DFT results

## ScV2Ga4 (I4/mmm), neutral Ga vacancy (Vac_Ga), supercell of 28 atoms
HSE06 results
density of states within about 0.4 eV of the Fermi level: 0.439 states/eV per atom

## TiCu2 (010) (Cmcm), thickness t = 11.3 Å
HSE06 results
work function: 4.61 eV

## Fe7Co2 (0001) (P-3m1), thickness t = 21.8 Å
LDA results
magnetic moment: 2.32 μB per atom

## CaMg2Pt9 (R-3m), neutral Mg vacancy, 36-atom cell, from the pure elements
HSE06 results
remark: doubtful: it includes the strain energy of another functional's geometry
formation energy: 2.66 eV

## SrVAlS4 (P4/nbm)
PBEsol results
shear modulus (Hill average): 16.24 GPa
Young's modulus (Hill average): 42.57 GPa
elastic constant C11: 61.42 GPa
elastic constant C12: 19.68 GPa
elastic constant C13: 19.72 GPa
elastic constant C33: 104.2 GPa

## tetradymite-type Sb2SeTe2, Sb-site Mn (Mn_Sb), substitution level 1/14
HSE06+D3(BJ) results
remark: doubtful
calculated widest gap near the Fermi level: 0.234 eV
experiment: undoped Sb2SeTe2 (R-3m): band gap = 0.34 eV (296 K, optical transmission)

## Sr4PbSe5 (100) (I4/m), thickness t = 19.6 Å
r2SCAN+rVV10 results
surface energy: 0.62 J/m²

## Mn5Te6 (R-3)
PET-OMat-S (machine-learned potential) results
elastic constant C44: 28.02 GPa
highest zone-centre vibration of the computed cell: 189.8 cm⁻¹
Poisson's ratio (Hill average): 0.251
longitudinal speed of sound in a polycrystal: 3.245 km/s
transverse speed of sound in a polycrystal: 1.871 km/s
elastic Debye temperature: 214.8 K

## WGeAs (C2/m), (010) surface, 9.8 Å film
r²SCAN results
mean distance to the nearest neighbour: 2.533 Å
distance between the film's outermost nuclei: 8.522 Å
shortest distance between two atoms: 2.444 Å

## TiRu3Al2, (010) slab, ≈13-Å-thick layer, film plane {110} in the underlying cubic frame, outermost Al exchanged for Ag
HSE03 results
density of states within about 0.2 eV of the Fermi level: 0.587 states/eV per atom

## Sn2HgBi2 (001) (P-1), thickness t = 11.5 Å
HSE12 results
remark: doubtful: it includes the strain energy of another functional's geometry
surface energy: 0.39 J/m²

## Nb4MoSSe9 (R3m)
r2SCAN+D3(BJ) results
remark: doubtful
formation energy: -0.97 eV per atom

## IrAsTe (P213)
r²SCAN results
lattice constant a: 6.204 Å

## NbMo5 (C2/m), Nb-site W (W_Nb), substitution level 1/6
r²SCAN results
remark: doubtful
substitution energy: 0.23 eV

## GaAl2C (P63/mmc), Sn substituting for Al, 1 in 36
HSE06 results
density of states within about 0.4 eV of the Fermi level: 0.138 states/eV per atom

## MgHf4S8 (C2/m), S-site N (N_S) (site 2 of 3), substitution level 1/16
r2SCAN+SOC results
density of states within about 0.4 eV of the Fermi level: 0.307 states/eV per atom

## Ni2Si3 (P-4c2)
PBEsol results
formation energy: -0.28 eV per atom

## BaNb4O6 (Cmmm), O-site C (C_O) (4-fold site), substitution level 1/18
r²SCAN results
substitution energy: 4.98 eV

## TaCu2 (P6/mmm)
PBEsol results
calculated band gap: 0.00 eV

## YScO3 (Pnma), La substituting for Sc, 1 in 8
CAM-B3LYP results
calculated widest gap near the Fermi level: 9.148 eV
calculated gap between filled and empty levels: 9.148 eV
experiment: YScO3 (amorphous): band gap = 6.0 eV (film)

## TaWMo2Se8 (Cm), Mo-site Bi (Bi_Mo) (site 1 of 2), substitution level 1/4
HSE06+D3(BJ) results
remark: doubtful: the cells may differ in a second way, such as a distortion that only some of them made, so their differences needn't come from the stated change
substitution energy: 5.34 eV

## Sc4RhPd2Ga (10-10) (R-3m), thickness t = 4.0 Å
r²SCAN results
surface energy: 1.51 J/m²

## Ti2CuAl3 (10-10) (P63/mmc), thickness t = 13.3 Å
r2SCAN+D3(BJ) results
work function: 4.11 eV

## Ti5Ni4P4 (P-1), neutral Ti vacancy (V_Ti) (11-fold site), supercell of 26 atoms
PBEsol results
remark: doubtful: it relaxed to a cell whose proportions differ from the given one's by over 8%
density of states within about 0.4 eV of the Fermi level: 0.708 states/eV per atom